First-principles data

Compound	Space group	Case	Method	Result	experiment
hexagonal Hf<sub>2</sub>TaMn<sub>3</sub>	P6<sub>3</sub>/mmc, No. 194	-	r2SCAN+rVV10	magnetization M 0.00 μB per atom	-
orthorhombic Sc<sub>2</sub>PtSi	Amm2, No. 38	-	LDA	density 7.40 g/cc; energy relative to competing phases 25 meV/atom; Fermi-level density of states 0.50 per eV per atom	-
YTl2	Cmmm	(110) surface	r2SCAN	surface energy 0.81 J m-2	-
orthorhombic Pd<sub>4</sub>ZnSi (102)	Pnma, No. 62	-	RPBE	vacuum work function 4.39 eV	-
cubic Cu<sub>15</sub>Ge<sub>4</sub>	I-43d, No. 220	-	r2SCAN	shear modulus of elasticity 50 GPa; Young's modulus E 136 GPa	-
LiGd5	Pmma	-	r2SCAN	density 6.94 g/cc; energy relative to competing phases 79 meV/atom; cohesive energy (E<sub>coh</sub>) 3.54 eV/atom; Fermi-level density of states 0.99 per eV per atom	-
tetragonal MgPd<sub>3</sub>	I4/mmm, No. 139	-	BEEF-vdW	formation energy per atom -0.48 eV/atom	-
tetragonal Mg<sub>6</sub>PdIn<sub>3</sub>	P4/mmm, No. 123	-	r2SCAN+rVV10	theoretical band gap 0.00 eV	-
β-GaS	P63/mmc	scheme: MBD-FI, parts: layers	HSE06 without dispersion (on r2SCAN+rVV10's structures)	exfoliation energy per unit area from dispersion-uncorrected HSE06 -2.9 meV Å⁻²	-
monoclinic Ag<sub>2</sub>ZnSiTeS<sub>3</sub>	Cm, No. 8	-	G₀W₀@r2SCAN (with r2SCAN's spin-orbit coupling added)	theoretical lowest direct energy gap at the G0W0 level including spin–orbit interaction 1.95 eV; theoretical difference between the direct and fundamental band gaps (G0W0+SOC) 0.14 eV	-
monoclinic Ba<sub>2</sub>In<sub>2</sub>Sb<sub>3</sub>	C2/m, No. 12	-	r2SCAN	magnetization M 0.00 μB per atom	-
MgS	F-43m	-	r2SCAN+rVV10	volume per atom 22.5 Å3/atom	MgS (Fm-3m): volume 17.61 Å³/atom (diffraction)